{"formula": "cotunnite-type barium difluoride", "xc": "r2SCAN", "E_form [eV per atom]": -4.16, "expt.": "BaF2 (Fm-3m): formation enthalpy -1207.1 kJ/mol (298 K)"}
{"formula": "LiNO2·H2O", "sg": "#14", "xc": "r2SCAN+rVV10", "E_form [eV per atom]": -1.05, "expt.": "formation enthalpy -676.1 kJ/mol for LiH2NO3 (298.15 K, National Bureau of Standards evaluation of thermochemical measurements)"}
{"formula": "La2MgVO6", "sg": "R-3", "xc": "r2SCAN+U", "E_form [eV per atom]": -3.36}
{"formula": "Y2Ti2O5Se2", "sg": "#139", "xc": "r2SCAN", "E_form [eV per atom]": -3.11}
{"formula": "RbCaAs", "sg": "#129", "xc": "r2SCAN+rVV10", "E_form [eV per atom]": -1.04}
{"formula": "Ca3Co2O6", "sg": "#15", "xc": "r2SCAN+U", "E_form [eV per atom]": -2.36}
{"formula": "GdFeO3-type BiRhO3", "xc": "r2SCAN", "E_form [eV per atom]": -1.07}
{"formula": "Ba2Mg3F10", "sg": "C2/m", "xc": "r2SCAN", "E_form [eV per atom]": -3.99}
{"formula": "LiScS2", "sg": "R-3m", "xc": "r2SCAN", "E_form [eV per atom]": -2.02}
{"formula": "Sr2OTe", "sg": "P4/nmm", "xc": "r2SCAN+rVV10", "E_form [eV per atom]": -2.54}
{"formula": "BaMo2O4(PO4)2", "sg": "P21/c", "xc": "r2SCAN", "E_form [eV per atom]": -2.46}
{"formula": "BaSm2PdO5", "sg": "#127", "xc": "r2SCAN", "E_form [eV per atom]": -2.92}
{"formula": "YSiO", "sg": "#166", "xc": "r2SCAN", "E_form [eV per atom]": -2.37}
{"formula": "delafossite KCeS2", "xc": "r2SCAN+rVV10", "E_form [eV per atom]": -2.14}
{"formula": "α-NbPd3", "xc": "r2SCAN", "E_form [eV per atom]": -0.44}
{"formula": "LuInO3", "sg": "#185", "xc": "r2SCAN", "E_form [eV per atom]": -2.82}
{"formula": "Tl2HgSnTe4", "sg": "#121", "xc": "r2SCAN+rVV10", "E_form [eV per atom]": -0.29}
{"formula": "BaV2O6", "sg": "C2/m", "xc": "r2SCAN", "E_form [eV per atom]": -2.77, "expt.": "BaV2O6 (C222): formation enthalpy -2282 kJ/mol (298 K)"}
{"formula": "BaSrMnWO6", "sg": "#216", "xc": "r2SCAN+U", "E_form [eV per atom]": -2.77}
{"formula": "hafnium oxide sulfate", "sg": "#62", "xc": "r2SCAN", "E_form [eV per atom]": -2.42}
{"formula": "BaAlSiH", "sg": "P3m1", "xc": "r2SCAN", "E_form [eV per atom]": -0.55}
{"formula": "K2V3O8", "sg": "#100", "xc": "r2SCAN+U", "E_form [eV per atom]": -2.46}
{"formula": "CsLiCl2", "sg": "#15", "xc": "r2SCAN+rVV10", "E_form [eV per atom]": -2.23}
{"formula": "BaVO3Cl", "sg": "#62", "xc": "r2SCAN", "E_form [eV per atom]": -2.89}